Compound & Space group & System & Functional & Remark & Result & measured \\
\hline
cupric molybdate-III & No. 2 & +2% (001) biaxial strain & r2SCAN meta-GGA & - & largest single-site spin moment (m$_{max}$) 0.668 μB; strain energy 4.829 meV per atom; direction-averaged in-plane stress σ$_{ip}$ (positive for tension) 3.579 GPa & - \\
NpSO$_5$ & - & free-standing 2D crystal, biaxially strained in plane by +1.2% & HSE06 hybrid DFT & - & largest single-site spin moment (m$_{max}$) 0.787 μB & - \\
CoB$_2$PbO$_6$ & No. 148 & - & LDA+U & - & largest single-site spin moment (m$_{max}$) 2.652 μB & - \\
wolframite-type nickel(II) molybdate & No. 13 & -3% (001) biaxial strain & HLE17 & - & largest single-site spin moment (m$_{max}$) 1.587 μB & unstrained NiMoO4 (C2/m): ordered moment 1.45 μB (for Ni, 1.5 K, neutron powder diffraction) \\
VZrS$_3$Se & No. 6 & - & HSE06 hybrid DFT & - & largest single-site spin moment (m$_{max}$) 1.169 μB & - \\
chromous iodide & No. 36 & - & r2SCAN meta-GGA & - & largest single-site spin moment (m$_{max}$) 3.541 μB & ordered moment 2.95 μB (for Cr, 8 K, time-of-flight neutron powder diffraction) \\
PdMnO$_4$ & No. 12 & - & rev-vdW-DF2 & - & largest single-site spin moment (m$_{max}$) 2.786 μB & - \\
triclinic cupric tungstate & No. 2 & - & HSE06 hybrid DFT & - & largest single-site spin moment (m$_{max}$) 0.768 μB & ordered moment 0.67 μB (for Cu) \\
GaMnNO & No. 29 & - & vdW-DF-cx & not the ground state & largest single-site spin moment (m$_{max}$) 4.542 μB & - \\
Bi$_2$GdO$_4$Cl & No. 123 & - & PBEsol+SOC & - & largest single-site spin moment (m$_{max}$) 6.733 μB; magnitude of the largest atomic orbital magnetic moment 0.016 μB & - \\
HCoOCl & No. 186 & moments alternating up-down-up-down & B3LYP & - & largest single-site spin moment (m$_{max}$) 2.660 μB; energy referenced to the solution from a parallel initial spin alignment -0.341 meV per Co atom & - \\
Fe$_2$AgSbTe$_4$ & No. 39 & -1.2% (001) biaxial strain & r2SCAN meta-GGA & doubtful: it relaxed to a cell whose proportions differ from the given one's by over 8% & largest single-site spin moment (m$_{max}$) 3.276 μB; strain energy 0.698 meV per atom; direction-averaged in-plane stress σ$_{ip}$ (positive for tension) -0.357 GPa & - \\